First-principles data

When alpha-tellurium dioxide (space group P4_12_12) (at the r2SCAN geometry) is calculated with G0W0 from r²SCAN, plus r²SCAN's shift by spin-orbit coupling, the computed least direct gap is 4.57 eV. As measured, it has a smallest direct gap of 3.79 eV (alpha-TeO2 (paratellurite), powder, diffuse reflectance spectroscopy).